DFT results

compound  space group  case  functional  remark  result  experimental value
BaIr$_{2}$P$_{2}$  I4/mmm  -  DFT-PBEsol  -  unit-cell parameter a 3.940 Å; c 12.56 Å  a = 3.946, c = 12.572 Å (ThCr2Si2-type tetragonal, ceramic, 300 K, powder XRD)
Cr  -  (001)-oriented slab, ~10 Å thick  DFT-PBEsol  doubtful  unit-cell parameter a 2.814 Å; ⟨d$_{NN}$⟩ 2.382 Å; thickness between the outermost atoms 8.171 Å  -
In2Ga2PAs3  R3m  Se substituting for As (site 1 of 3), 1 in 12  DFT-PBE  -  unit-cell parameter a 4.200 Å; c 41.11 Å; mean distance between the dopant and its 4 nearest neighbours 2.702 Å; per-atom volume change ΔV/V$_{0}$ 1.078 %  -
marcasite-type FeSe$_{2}$  -  Sb incorporated on the Se sublattice, 1 of 16 replaced  DFT-PBEsol  -  unit-cell parameter a 4.783 Å; cell parameter along the b axis 5.726 Å; c 3.538 Å; mean distance between the dopant and its 4 nearest neighbours 2.501 Å; per-atom volume change ΔV/V$_{0}$ 1.783 %  -
B$_{6}$P  R-3m  Si incorporated on the B sublattice (next to 5 B and 1 P), 1 of 24 replaced  DFT-r2SCAN  -  unit-cell parameter a 6.066 Å; c 12.02 Å; mean distance between the dopant and its 6 nearest neighbours 2.001 Å; per-atom volume change ΔV/V$_{0}$ 4.208 %  -
B20 NiSi  P2$_{1}$3  Al incorporated on the Ni sublattice, 6.25% Al-doped  DFT-r2SCAN  -  unit-cell parameter a 4.502 Å; mean distance between the dopant and its 7 nearest neighbours 2.525 Å; per-atom volume change ΔV/V$_{0}$ 2.513 %  -
CdHgSTe  P3m1  P substituting for S (next to 1 Cd and 3 Hg), 1 in 8  DFT-PBEsol  -  unit-cell parameter a 4.347 Å; c 14.39 Å; mean distance between the dopant and its 4 nearest neighbours 2.458 Å; per-atom volume change ΔV/V$_{0}$ -0.462 %  -
R-Nb$_{2}$O$_{5}$  C2/m  Ta incorporated on the Nb sublattice, 1 of 8 replaced  DFT-PBEsol  -  unit-cell parameter a 12.89 Å; cell parameter along the b axis 3.822 Å; c 3.937 Å; mean distance between the dopant and its 6 nearest neighbours 1.999 Å; per-atom volume change ΔV/V$_{0}$ -0.069 %  -
antifluorite Li$_{2}$Te  -  As incorporated on the Te sublattice, 6.25% As-doped  DFT-PBEsol  -  unit-cell parameter a 6.416 Å; mean distance between the dopant and its 8 nearest neighbours 2.620 Å; per-atom volume change ΔV/V$_{0}$ -1.445 %  -
Ti$_{2}$CN  R-3m  Pb incorporated on the Ti sublattice (next to 6 C), 6.25% Pb-doped  DFT-PBEsol  -  unit-cell parameter a 3.034 Å; c 29.84 Å; mean distance between the dopant and its 6 nearest neighbours 2.281 Å; per-atom volume change ΔV/V$_{0}$ 3.155 %  -
rock-salt SnSe  -  Bi incorporated on the Sn sublattice, 6.25% Bi-doped  DFT-PBEsol  -  unit-cell parameter a 5.961 Å; mean distance between the dopant and its 6 nearest neighbours 2.983 Å; per-atom volume change ΔV/V$_{0}$ 0.467 %  -
AgAl3  R-3m  -  DFT-PBEsol  -  unit-cell parameter a 2.873 Å; c 27.30 Å; calculated density 4.820 g/cc; ⟨d$_{NN}$⟩ 2.807 Å; smallest interatomic separation 2.799 Å  -
In$_{3}$AlSb$_{3}$As  Pmmm  -  DFT-PBE  -  unit-cell parameter a 4.053 Å; cell parameter along the b axis 5.886 Å; c 8.893 Å  -
In$_{3}$GaAlSb$_{5}$  R3m  -  DFT-r2SCAN  -  unit-cell parameter a 4.524 Å; c 55.45 Å; calculated density 5.322 g/cc; ⟨d$_{NN}$⟩ 2.741 Å; smallest interatomic separation 2.656 Å  -
NbWAl$_{6}$  I4/mmm  -  DFT-r2SCAN  -  unit-cell parameter a 7.642 Å; c 16.79 Å  -
TiSiO$_{4}$  I4$_{1}$md  -  DFT-PBE  -  unit-cell parameter a 6.246 Å; c 5.752 Å  -
Li2TiGeO5  P4/nmm  -  DFT-PBEsol  -  unit-cell parameter a 6.609 Å; c 4.420 Å; calculated density 3.689 g/cc; ⟨d$_{NN}$⟩ 1.808 Å; average distance from Ge to its 4 nearest neighbors 1.756 Å  a = 6.611, c = 4.437 Å (X-ray powder diffraction)
Ta3Sn  Pm-3n  In substituting for Sn, 25% In  DFT (LDA)  -  unit-cell parameter a 5.230 Å; mean distance between the dopant and its 12 nearest neighbours 2.934 Å; per-atom volume change ΔV/V$_{0}$ 0.083 %  -
CdHg$_{2}$Te$_{3}$  C2  -  DFT-PBEsol  -  unit-cell parameter a 7.773 Å; cell parameter along the b axis 4.526 Å; c 10.20 Å; interaxial angle β in the conventional cell 92.00 °  -
Mn$_{2}$GaSi  Pmn2$_{1}$  -  DFT-PBE  -  unit-cell parameter a 3.854 Å; cell parameter along the b axis 5.674 Å; c 4.810 Å; calculated density 6.558 g/cc; ⟨d$_{NN}$⟩ 2.422 Å; smallest interatomic separation 2.403 Å  -
AuBr  P42/ncm  Cd substituting for Au, under +1.2% of biaxial strain in the (001) plane, 12.5% Cd  PBE+D3(BJ)  -  unit-cell parameter a 4.257 Å; c 12.55 Å; mean distance between the dopant and its 2 nearest neighbours 2.942 Å; per-atom volume change ΔV/V$_{0}$ 3.202 %  -
Ta$_{2}$O$_{5}$  Pmmn  N incorporated on the O sublattice (site 3 of 3), 5% N-doped  DFT-PBEsol  -  unit-cell parameter a 3.839 Å; cell parameter along the b axis 13.09 Å; c 3.872 Å; mean distance between the dopant and its 2 nearest neighbours 1.937 Å; per-atom volume change ΔV/V$_{0}$ 0.549 %  -
WO$_{3}$  P-42$_{1}$m  -  DFT-r2SCAN  -  unit-cell parameter a 7.589 Å; c 3.895 Å  -
TiMoS$_{4}$  P-6m2  Bi incorporated on the Mo sublattice, 1 of 4 replaced  rev-vdW-DF2  -  unit-cell parameter a 3.355 Å; c 11.94 Å; mean distance between the dopant and its 6 nearest neighbours 2.664 Å; per-atom volume change ΔV/V$_{0}$ 5.847 %  -